{"formula": "InSc₂Te", "sg": "P6₃/mmc, hexagonal", "xc": "DFT (LDA)", "atomic volume [Å3/atom]": 23.6}
{"formula": "ZrNbSe₂Te₂", "sg": "C2/m, monoclinic", "xc": "optB88-vdW", "atomic volume [Å3/atom]": 27.5}
{"formula": "Ti₂O", "sg": "P4₂/mnm, tetragonal", "xc": "rMS-RPBEl", "atomic volume [Å3/atom]": 12.5}
{"formula": "Sn₃Np", "sg": "Pm3̄m, cubic", "experimental value": "volume = 24.77 Å³/atom (diffraction)", "xc": "DFT-PBEsol", "atomic volume [Å3/atom]": 23.9}
{"formula": "SnCu₂Zr", "sg": "P6₃/mmc, hexagonal", "case": "(0001)-plane biaxial strain: -1.2%", "xc": "DFT (r2SCAN)", "atomic volume [Å3/atom]": 16.6}
{"formula": "Cd2SiGeP3As", "sg": "P1", "xc": "DFT-PBEsol", "atomic volume [Å3/atom]": 22.2}
{"formula": "W₃Ta₂N₅", "sg": "Amm2, orthorhombic", "case": "(001)-plane biaxial strain: +2%", "xc": "PET-OMat-S (machine-learned potential)", "atomic volume [Å3/atom]": 10.9}
{"formula": "ZnAg₂Cl₄", "sg": "Fmm2, orthorhombic", "xc": "GFN1-xTB (tight binding)", "atomic volume [Å3/atom]": 28.7}
{"formula": "SnPt₄Sr₂GeSi₂", "sg": "P4̄m2, tetragonal", "xc": "PET-MAD-S 1.6 (machine-learned potential)", "atomic volume [Å3/atom]": 19.8}
{"formula": "NiCo", "sg": "R3̄m, rhombohedral", "case": "9 GPa", "xc": "DFT (r2SCAN)", "atomic volume [Å3/atom]": 10.2}
{"formula": "AlIn₃La₁₂", "sg": "P4/mmm, tetragonal", "xc": "PET-MAD-S 1.6 (machine-learned potential)", "atomic volume [Å3/atom]": 32.5}
{"formula": "TiPt₃TeSe₇", "sg": "Cm, monoclinic", "case": "(001)-plane biaxial strain: -0.8%", "xc": "BEEF-vdW", "remark": "doubtful: it relaxed to a cell whose proportions differ from the given one's by over 8%", "atomic volume [Å3/atom]": 25.1}
{"formula": "Cd₃N₂", "sg": "C2/m, monoclinic", "xc": "DFT (r2SCAN)", "atomic volume [Å3/atom]": 15.3}
{"formula": "AlGa₄BAs₆", "sg": "P3m1, trigonal", "xc": "vdW-DF2", "atomic volume [Å3/atom]": 23.9}
{"formula": "Sn₄Ti₂SrBaO₁₂", "sg": "I4mm, tetragonal", "case": "(001)-plane biaxial strain: -2%", "xc": "DFT-PBEsol", "atomic volume [Å3/atom]": 13.3}
{"formula": "RuWO4", "sg": "Cmmm", "xc": "DFT-PBEsol", "atomic volume [Å3/atom]": 10.7}